* Li$_{2}$InGaO$_{4}$ [C2/m]: r²SCAN+D3(BJ)-ATM mean electron effective mass 0.38 m_e
* SnSi$_{2}$ [P3m1]: GGA-PBEsol shear modulus (Hill average) 41.38 GPa, Young's modulus (Hill average) 103.4 GPa, elastic constant C11 126.0 GPa, elastic constant C12 41.76 GPa, elastic constant C13 34.94 GPa, elastic constant C33 144.4 GPa
* CsNa$_{2}$Fe$_{2}$F$_{7}$ [I4/mmm]: PBE+U net magnetic moment 0.00 μB/atom
* Fe$_{6}$Co [C2/m], -1.5% strain along [001], no Poisson relaxation: GGA-PBE net magnetic moment 2.29 μB/atom
* AlBN2 [P-6m2]: vdW-DF volume 12.2 Å³/atom
* CoSb$_{2}$O$_{4}$ [P4$_{2}$/mbc]: GGA-PBE volume 15.7 Å³/atom
* BaBeTe$_{2}$ [R$\bar{3}$m]: GGA-PBEsol (remark: doubtful: the cell is unstable against strain in DFT) elastic constant C11 39.23 GPa, elastic constant C12 54.47 GPa, elastic constant C13 33.96 GPa, elastic constant C33 93.36 GPa, elastic constant C44 14.65 GPa
* ZrTiV2O8 [C222], -1.5% uniaxial strain along [100], other dimensions held: GGA-PBEsol density of states within about 0.4 eV of the Fermi level 0.417 states/eV per atom, spin polarisation near the Fermi level 87.51 %, largest spin moment on one atom 0.939 μB, energy relative to the unstrained cell 2.823 meV/atom, uniaxial stress, positive in tension -4.775 GPa
* Ta6GeSi [Pm-3]: r²SCAN formation energy -0.24 eV/atom
* WSiC$_{2}$ [P6$_{3}$mc]: GGA-PBEsol lattice constant a 3.087 Å, lattice constant c 11.20 Å, density 8.479 g/cm³, mean distance to the nearest neighbour 1.928 Å
* PtWS$_{2}$Te$_{2}$ [P3m1]: rev-vdW-DF2 formation energy -0.31 eV/atom
* SiO2 [I41/amd]: WC formation energy -2.76 eV/atom; vs measured: SiO2 (P3221): formation enthalpy -910.6 kJ/mol (298.15 K, CODATA key value)
* Cu$_{3}$PBi [Pmm2]: GGA-PBEsol density 8.117 g/cm³, mean distance to the nearest neighbour 2.382 Å, lattice constant a 3.263 Å, lattice constant b 3.860 Å, lattice constant c 6.995 Å, mean distance from the Bi site to its 6 nearest neighbours 2.773 Å
* alpha-Ga$_{4}$GeO$_{8}$, (010) biaxial strain, ε$_{∥}$ = +2%, ε$_{⊥}$ = 0: PBE+D3 computed band gap 1.87 eV
* Pb$_{2}$AlNbO$_{6}$ [P4/mmm], uniaxially strained by +1% along [110]: GGA-PBE volume 12.6 Å³/atom
* LaRu3Si2 [P6/mmm], started as P6/mmm: PW91 density of states within about 0.4 eV of the Fermi level 0.834 states/eV per atom
* ordered VSi$_{0.5}$Ge$_{0.5}$ [Pmmm]: GGA-PBEsol volume 13.3 Å³/atom
* NbRuSi [F$\bar{4}$3m]: GGA-PBE computed band gap 0.00 eV; vs measured: NbRuSi (TiFeSi type, oI36, Ima2): band gap 0 eV (a metal, no gap)
* TiOF [R-3m]: AM05 computed band gap 0.00 eV
* cubic Li$_{3}$Bi, -2.25% strain along [111], no Poisson relaxation: GGA-PBEsol lowest optical phonon at the zone centre (negative if imaginary) 170.1 cm⁻¹
* Sr2AlNbO6 [P4/mmm], -3% biaxial strain in the (100) plane: rSCAN energy relative to the unstrained cell 29.60 meV/atom, mean in-plane stress, positive in tension -13.49 GPa
* ordered GaSe$_{0.25}$S$_{0.75}$ [Pm]: GGA-PBEsol volume 22.8 Å³/atom
* Pb$_{2}$ZrHfO$_{6}$ [P4mm], +0.5% biaxial strain parallel to (001): GGA-PBE strain normal to the (001) plane -0.513 %
* omega-Nb [P6/mmm]: PET-MAD-S 1.6 (machine-learned potential) elastic constant C11 229.0 GPa, elastic constant C12 142.9 GPa, elastic constant C13 72.37 GPa, elastic constant C33 347.1 GPa, elastic constant C44 -15.44 GPa